DFT results

Al4PAs3 (R3m) | DFT (r2SCAN) | lattice parameter a: 3.977 angstrom | c-axis lattice parameter: 38.97 angstrom | mass per unit volume: 3.393 g/cm3 | average nearest-neighbor distance: 2.422 angstrom | minimum first-shell distance around P: 2.373 angstrom | maximum first-shell P–neighbour separation r_max: 2.413 angstrom
PtPd (P-6m2) | DFT (PBEsol) (remark: without LO-TO splitting) | highest-frequency Γ mode without LO–TO splitting: 208 cm-1
CaCu2Sn2 (C2/m), ε_[001] = -1%, uniaxial | DFT (r2SCAN) | lattice parameter a: 10.96 angstrom | b lattice parameter: 4.233 angstrom | c-axis lattice parameter: 4.756 angstrom | mass per unit volume: 6.382 g/cm3 | average nearest-neighbor distance: 2.663 angstrom | minimum first-shell distance around Ca: 3.102 angstrom; vs lab value: CaCu2Sn2 (C2/m): a = 10.943, b = 4.222, c = 4.834 Å (diffraction, on the paper's own axes)
RbBrF (I4/mmm) | N12 | V/N: 27.0 Å³ per atom
Ag4Al (Immm) | DFT (PBEsol) | lowest ω_opt(Γ) (< 0 if imaginary): 61.32 cm-1
BSeF (P3m1) | r2SCAN+D3(BJ) (remark: doubtful: two programs disagree under rev-vdW-DF2) | lattice thermal conductivity κL along c at 300 K: 1.586 W m⁻¹ K⁻¹
RbMgSb (P4/nmm), at 1.5 GPa | DFT (PBEsol) | V/N: 31.3 Å³ per atom
Ga2GeSb2Te7 (P-3m1), cell parameters taken from Sc2GeSb2Te7 | r2SCAN+rVV10 (remark: doubtful) | density of states N(E) averaged over approximately EF ± 0.4 eV: 0.298 states/eV per atom
Ru2Ni2GeSi (P4mm) | LAK | V/N: 13.3 Å³ per atom
MnFeNiGa (F-43m), pressure: 5 GPa | hybrid DFT (HSE06) (remark: doubtful: the run may have ended in a false, metastable or unconverged electronic or spin state) | lowest ω_opt(Γ) (< 0 if imaginary): -125.3 cm-1
V6Pd2CuAu (Amm2), ε_[001] = -2%, uniaxial | DFT (PBEsol) (remark: without LO-TO splitting) | highest-frequency Γ mode without LO–TO splitting: 318 cm-1
Ni2CuAl4 (I4/mmm) | r2SCAN+rVV10 | calculated band gap: 0.00 eV
Ba4RhAsBrCl (P2/m) | DFT (PBEsol) | bulk modulus B: 31 GPa
SrSiTeO6 (P-6c2) | DFT (LDA) (remark: doubtful: it includes the strain energy of another functional's geometry) | formation enthalpy: -2.53 eV per atom
AlIn3GeO8 (Cm) | optPBE-vdW (remark: doubtful: it includes the strain energy of another functional's geometry) | formation enthalpy: -1.90 eV per atom
In5NP2As2 (R3m) | DFT (r2SCAN) | lattice parameter a: 4.110 angstrom | c-axis lattice parameter: 50.58 angstrom | mass per unit volume: 5.385 g/cm3 | average nearest-neighbor distance: 2.464 angstrom | minimum first-shell distance around In: 2.163 angstrom | maximum first-shell In–neighbour separation r_max: 2.631 angstrom